La2Zn2AsSbO2 (P4mm), Ga_Zn center, 25% Ga-doped
functional: DFT (r2SCAN)
lattice constant a: 4.222 angstrom
c: 9.207 angstrom
average bond length at the dopant site (8 nearest neighbors): 2.827 angstrom
relative change in volume per atom: 1.377 %

spinel ZnGa2O4 (Fd-3m), As substituting for Ga, 1 in 8
functional: r²SCAN+D3(BJ)
calculated max. energy gap near EF: 1.459 eV
calculated energy separation between the highest filled and lowest empty states: 1.459 eV

monocalcium aluminate (P21/m), Sr_Ca center, substituted fraction x = 1/4
functional: hybrid DFT (HSE06)
lattice constant a: 5.567 angstrom
unit cell dimension b: 3.784 angstrom
c: 7.121 angstrom
average bond length at the dopant site (7 nearest neighbors): 2.489 angstrom
relative change in volume per atom: 1.894 %

YNb2Al4 (I4/mmm), neutral Nb_Al center, relative to the pure elements, supercell of 28 atoms
functional: hybrid DFT (HSE06)
remark: doubtful: it includes the strain energy of another functional's geometry
E_f: 1.67 eV

Pd5Se2 (C2/c), (001) face, 8.2 Å thick layer
functional: mBEEF
calculated VBM–CBM gap: 0.00 eV

BaFeO6I (P312), (11-20) face, 5.2 Å thick layer
functional: HSE12s
remark: not the ground state
maximum spin magnetic moment on a single atom: 2.883 μB

NbPd2, (010) surface slab, roughly 10 angstroms thick
functional: mBEEF
workfunction: 4.37 eV

CoCu2 (I4/mmm)
functional: DFT (PBEsol)
density of states within about 0.4 eV of the Fermi energy: 0.874 states/eV per atom
spin polarization P close to the Fermi level: -60.44 %
VRH shear modulus G: 66.35 GPa
E_VRH: 177.8 GPa
elastic stiffness coefficient c11: 312.1 GPa
elastic stiffness coefficient c12: 98.98 GPa

strontium pyroniobate (C2/m), (110) face, 16.9 Å thick layer
functional: DFT (r2SCAN)
surface energy σ: 0.61 J m-2

RbAgS3 (C2/c), (001) surface, 3.5 Å film
functional: hybrid DFT (HSE06)
EA: 2.21 eV

Mg4Pt2GaSi (P-6m2), (11-20) face, 10.8 Å thick layer
functional: hybrid DFT (HSE06)
calculated VBM–CBM gap: 0.00 eV

SrPtO3 (R-3)
functional: r²SCAN+D3(BJ)
hole effective mass mh* harmonically averaged over directions: 3.762 mₑ

Ti3VC2N2 (Cm), (010) face, 7.4 Å thick layer
functional: BEEF-vdW
workfunction: 3.81 eV

V8Pt (I4/mmm), (101) face, 11.4 Å thick layer
functional: PET-OMat-S (machine-learned potential)
surface energy σ: 2.58 J m-2

Mn2CoIrNi5 (Cm)
functional: DFT (PBEsol)
net magnetization: 0.98 μB per atom

Ba2Zn2GeSn (P-6m2)
functional: DFT (PBEsol)
atomic volume: 28.7 Å³ per atom

WMoSe3Te (P-6m2), neutral Se_W center, relative to the pure elements, supercell of 48 atoms
functional: r²SCAN+rVV10
E_f: 4.69 eV

HoSI (Pmmn), nanosheet, 1 monolayer
functional: rVV10+SOC
maximum spin magnetic moment on a single atom: 3.654 μB
max. abs. orbital moment on a single atom: 2.277 μB

Ta2W2Ru (I4/mmm), neutral Ru_Ta center, relative to the pure elements, supercell of 25 atoms
functional: DFT-LDA
remark: doubtful: it includes the strain energy of another functional's geometry
E_f: 1.35 eV

ZrSnTe4 (P2/m), nanosheet, 1 monolayer
functional: DFT-LDA
remark: doubtful
density of states within about 0.2 eV of the Fermi energy: 0.332 states/eV per atom

Ca2Au3Zn6 (P-62m), (10-10) face, 13.2 Å thick layer
functional: hybrid DFT (HSE06)
calculated VBM–CBM gap: 0.00 eV

HfNb2IrO8 (Cmmm)
functional: PBEsol+DMFT
largest local d moment surviving at long times in the paramagnet: 0.150 μB
largest instantaneous d-shell magnetic moment: 1.414 μB

FeSi-type RuSi (P213), Li substituting for Si, 1 in 16
functional: DFT (r2SCAN)
lattice constant a: 4.697 angstrom
average bond length at the dopant site (13 nearest neighbors): 2.685 angstrom
relative change in volume per atom: -0.553 %

K2TlCl3 (Immm), neutral K_Tl center, relative to the pure elements, supercell of 30 atoms
functional: DFT (r2SCAN)
E_f: -2.13 eV

Zr2TaWC4 (P2/m), Nb substituting for Ta, 1 in 4
functional: r²SCAN+SOC
density of states within about 0.4 eV of the Fermi energy: 0.294 states/eV per atom

tetragonal Fe2B (I4/mcm)
functional: rSCAN
density of states within about 0.4 eV of the Fermi energy: 0.477 states/eV per atom
spin polarization P close to the Fermi level: -44.72 %
maximum spin magnetic moment on a single atom: 2.428 μB
experimental value: ordered moment = 1.9 μB (tetragonal CuAl2-type, for Fe)

CaPt3P (I4mm), (100) face, 6.0 Å thick layer
functional: DFT (r2SCAN)
mean nearest-neighbour distance: 2.412 angstrom
distance between the top and bottom atomic planes of the slab: 4.460 angstrom
minimum interatomic distance: 2.216 angstrom

Ti3Nb3Co7 (R3m), neutral Co_Ti center (site 2 of 3), supercell of 52 atoms
functional: DFT (PBEsol)
density of states within about 0.4 eV of the Fermi energy: 1.220 states/eV per atom
spin polarization P close to the Fermi level: -7.70 %
total spin magnetic moment of the cell: 6.346 μB
maximum spin magnetic moment on a single atom: 0.757 μB

Nb2WRuO8 (Cmmm), (010) face, 10.3 Å thick layer
functional: r²SCAN+rVV10
workfunction: 4.02 eV

cabriite (Pd2CuSn), Au_Pd center (site 3 of 5), 6.25% Au-doped
functional: DFT (PBEsol)
density of states within about 0.4 eV of the Fermi energy: 0.463 states/eV per atom

La2Pt2SbP (P3m1), (11-20) face, 8.8 Å thick layer
functional: DFT (PBEsol)
calculated minimum direct energy gap: 0.171 eV

Rb4Au2O (C2/m)
functional: mBEEF
hole effective mass mh* harmonically averaged over directions: 7.659 mₑ